Simulation summary

[SevenNet-l3i5 (machine-learned potential)] HfCo3B2 [P6/mmm]: volume = 10.3 Å³/atom [experiment: volume = 10.27 Å³/atom (diffraction)]
[DFT-PBEsol] rhombohedral Hg₂SSe [R3m, No. 160], ordered, space group R3m, 38% unlike pairs: volume = 27.2 Å³/atom
[DFT (r2SCAN)] tetragonal Sr₂Zn₃Ga₄Si [P4̄m2, No. 115], +0.8% equibiaxial strain in (001): volume = 20.3 Å³/atom
[DFT-PBEsol] monoclinic Cu₄SnGeTe₆ [Cm, No. 8], under uniaxial strain of -1% in the [010] direction: volume = 27.0 Å³/atom
[hybrid DFT (HSE06)] PbMn2F6 [P-31m]: volume = 15.8 Å³/atom
[DFT-PBEsol] chalcopyrite silver selenogallate, at 2 GPa: volume = 23.6 Å³/atom [experiment: AgGaSe2 (I-42d) at ambient pressure: volume = 24.42 Å³/atom (diffraction)]
[PET-OMAD-S (machine-learned potential)] monoclinic PdPtBi₂O₈ [P2/m, No. 10], -1% equibiaxial strain in (100): volume = 12.8 Å³/atom
[GAM] orthorhombic Ca₂CdPBi [Cmc2₁, No. 36], under uniaxial strain of -1.5% in the [100] direction: volume = 28.5 Å³/atom
[MS-PBEl] cubic MgSn₃C [Pm3̄m, No. 221]: volume = 21.9 Å³/atom
[rVV10] YFeC2 [P4/nmm]: volume = 11.7 Å³/atom
[hybrid DFT (HSE06)] BaBe2NiB2O6F2 [P-3]: volume = 10.0 Å³/atom
[optB88-vdW] 1T-tantalum disulphide [P3̄m1, No. 164]: volume = 19.4 Å³/atom [experiment: TaS2 (Fmm2): volume = 35.06 Å³/atom (diffraction)]
[PET-OMAD-S (machine-learned potential)] cubic MgTaCu₄ [F4̄3m, No. 216]: volume = 13.4 Å³/atom
[DFT-PBEsol] trigonal HfV₃Pb₂C₂ [P3m1, No. 156]: volume = 14.9 Å³/atom
[DFT-PBEsol] monoclinic Ga₂Al₆P₆BiSb [Cm, No. 8], at 1.5 GPa: volume = 22.1 Å³/atom
[rev-vdW-DF2] orthorhombic monochlorogermane [Cmc2₁, No. 36], at 4 GPa: volume = 12.6 Å³/atom
[DFT-PBEsol] UPd2Ga2 [I4/mmm]: volume = 17.5 Å³/atom
[DFT (r2SCAN)] CdSnO3 [R3c], R3 order with 100% unlike pairs: volume = 12.4 Å³/atom
[r2SCAN+rVV10] W2Mo2Se3Te5 [P3m1], -1.5% biaxial strain in the (0001) plane: volume = 23.2 Å³/atom
[PET-OMAD-S (machine-learned potential)] orthorhombic Cs₃NaTe₄ [Immm, No. 71], under uniaxial strain of -0.8% in the [001] direction: volume = 46.2 Å³/atom
[DFT (r2SCAN)] tetragonal LiGa₃As₂Se₂ [P4̄m2, No. 115]: volume = 23.0 Å³/atom
[rev-vdW-DF2] monoclinic vanadium(V) sulfide [P2₁/m, No. 11]: volume = 19.9 Å³/atom
[DFT-PBEsol] Cd2Hg2STe3 [P3m1], +0.5% biaxial strain in the (0001) plane: volume = 32.1 Å³/atom
[DFT (r2SCAN)] monoclinic Hf₄N₃ [C2/m, No. 12], -3% equibiaxial strain in (001): volume = 12.7 Å³/atom
[EAM (force field)] tetragonal Pd₂Pt₂Al [I4/mmm, No. 139], under uniaxial strain of +3% in the [100] direction: volume = 15.3 Å³/atom
[DFT-PBEsol] monoclinic SnTiO₄ [Cc, No. 9]: volume = 23.9 Å³/atom
[hybrid DFT (HSE06)] rhombohedral CsLaSeTe [R3m, No. 160]: volume = 39.7 Å³/atom
[HSE06+D3] trigonal Hf₂Sn₃S₆Se₄ [P3m1, No. 156], at 1 GPa: volume = 23.3 Å³/atom
[PBE0-1/3] Ag2SnSe2Te [Cmc21], at 1.5 GPa: volume = 28.7 Å³/atom
[DFT (r2SCAN)] Cu3Au-type VPt₃, +1% equibiaxial strain in (001): volume = 15.1 Å³/atom [experiment: unstrained VPt3 (Pm-3m): volume = 14.59 Å³/atom (diffraction)]
[PET-OMat-S (machine-learned potential)] Ba4PbBr10 [I4/m]: volume = 38.4 Å³/atom
[DFT-PBEsol] triclinic HgMg₂Zn₂STe₄ [P1, No. 1]: volume = 29.0 Å³/atom